{"compound": "Cs2LiSbBr6", "space_group": "No. 123", "method": "DFT-LDA", "lattice constant a [Å]": 5.421, "lattice constant c [Å]": 10.92, "density [g/cm³]": 4.525, "mean distance to the nearest neighbour [Å]": 2.868}
{"compound": "WMo3S8", "system": "sheet, +4.5% uniaxial strain along a shortest lattice vector", "method": "r²SCAN", "mean electron mass [m_e]": 0.38}
{"compound": "MoP (molybdenum phosphide)", "space_group": "No. 187", "system": "(0001) biaxial strain, ε = +2%", "method": "SevenNet-0 (machine-learned potential)", "volume [Å³/atom]": 14.9, "observed": "unstrained MoP (P-6m2): volume 14.35 Å³/atom (diffraction)"}
{"compound": "GeSn3S5Se3", "space_group": "No. 6", "system": "(001) biaxial strain, ε = -0.8%", "method": "PBE+D3(BJ)", "energy relative to the unstrained cell [meV/atom]": 1.358, "mean in-plane stress, positive in tension [GPa]": -1.160}
{"compound": "TaAs", "space_group": "P63mc", "method": "GGA-PBEsol", "density of states within about 0.2 eV of the Fermi level [states/eV per atom]": 1.093, "mean Fermi velocity [10⁵ m/s]": 4.391, "energy relative to the I41md structure [meV/atom]": 761.8}
{"compound": "Ruddlesden-Popper Sr2TiO4", "method": "PET-MAD-S 1.6+D3(BJ) (machine-learned potential)", "volume [Å³/atom]": 13.5, "observed": "volume 13.58 Å³/atom (diffraction)"}
{"compound": "WMoS4 (tungsten molybdenum sulfide)", "system": "2D form, under an in-plane biaxial strain of -0.5%", "method": "r²SCAN", "electron affinity [eV]": 4.11}
{"compound": "wurtzite SnC", "system": "(0001) biaxial strain, ε = +1.5%", "method": "optB88-vdW", "hole mass (harmonic mean over directions) [m_e]": 0.127, "energy relative to the unstrained cell [meV/atom]": 6.654, "mean in-plane stress, positive in tension [GPa]": 3.971}
{"compound": "NaCl (sodium chloride)", "space_group": "No. 194", "method": "HSE06@PBE", "computed band gap [eV]": 6.10, "observed": "NaCl (Fm-3m): band gap 8.97 eV"}
{"compound": "PbCuS2 (lead copper sulfide)", "space_group": "No. 123", "method": "DFT-LDA", "lowest optical phonon at the zone centre (negative if imaginary) [cm⁻¹]": -122.4}
{"compound": "Se", "space_group": "No. 152", "system": "(0001) biaxial strain, ε = +3%", "method": "PBE+D3(BJ)", "energy relative to the unstrained cell [meV/atom]": 3.444, "mean in-plane stress, positive in tension [GPa]": 0.757}
{"compound": "LaScY2O6 (lanthanum scandium yttrium oxide)", "space_group": "No. 146", "method": "GGA-PBE", "remark": "doubtful", "mean electron mass [m_e]": 0.77}